First-principles data

ZnInAsSe (R3m, no. 160)
functional: r²SCAN+SOC
mh* (harmonic average over directions): 0.110 m_0

Fe-Co-Al compound FeCo2Al3 (P4/mmm, no. 123), (110) surface, thickness t = 4.0 Å
functional: r2SCAN
remark: doubtful
work function φ: 4.50 eV

Y2VAsO8 (I-4m2, no. 119), neutral interstitial O, 36-atom cell, chemical potentials of the pure elements
functional: r²SCAN+rVV10
remark: doubtful: it includes the strain energy of another functional's geometry
formation energy: 1.20 eV

MoO3 (molybdenum oxide) (P1, no. 1), neutral O vacancy defect (site 3 of 12), 32-atom simulation cell
functional: HSE06
calculated largest spacing between adjacent energy levels near the Fermi level: 2.293 eV
calculated energy gap between occupied and unoccupied states: 0.588 eV
expt.: undoped MoO3 (Pnma): band gap = 2.8 eV (powder, diffuse reflectance)

HfZrN2 (hafnium zirconium nitride) (Pmmn, no. 59), (100) surface, thickness t = 14.1 Å
functional: PBEsol
DOS within ~0.2 eV of EF: 0.440 states/eV per atom

LaCN2F (Cmcm), (100) surface, 5.8 Å film
functional: r²SCAN+SOC
ionization energy: 4.92 eV

TaRh2Zn (I4/mmm), Cu substituting for Zn, 1 in 8
functional: HSE06
remark: doubtful: it includes the strain energy of another functional's geometry
ΔE_sub: 0.54 eV

Ru-Al compound RuAl6 (Cmcm, no. 63), Al-site Sb (site 3 of 3), 1 out of 24
functional: r2SCAN
unit cell dimension a: 7.476 Å
unit cell dimension b: 6.591 Å
c-axis lattice parameter: 8.977 Å
⟨d⟩ from the doped site to its 11 NNs: 2.953 Å
lattice volume change on a per-atom basis: 1.991 %

Fe5Pd7 (C2/m), (100) surface, 13.2 Å film
functional: PBEsol
work function φ: 4.52 eV

GdPd2Si3 (gadolinium palladium silicide) (P6/mmm, no. 191)
functional: PBEsol
net spin moment: 1.14 Bohr magnetons per atom

Zr3TiTe8 (R-3m)
functional: r²SCAN+D3(BJ)
DOS within ~0.4 eV of EF: 0.292 states/eV per atom

Sc2N (scandium nitride), film, in (001) orientation,, thickness ≈ 7 Å
functional: r2SCAN
work function φ: 2.86 eV

SrPtAlGaSi (C2, no. 5)
functional: SG4
calculated energy gap: 0.00 eV

La5In3O (Fmmm), Pb substituting for In (9-fold site), 1 in 12
functional: SOGGA
DOS within ~0.4 eV of EF: 1.070 states/eV per atom

Rh-Co compound Rh7Co2 (P-31m, no. 162), (10-10) surface, thickness t = 7.9 Å
functional: HSE06
remark: not the ground state
DOS within ~0.2 eV of EF: 0.563 states/eV per atom
degree of spin polarisation around EF: -14.47 %
maximum local spin moment: 2.546 Bohr magnetons

CmCl3(10-10) (P6_3/m, no. 176), thickness t = 6.4 Å
functional: r2SCAN
maximum local spin moment: 6.749 Bohr magnetons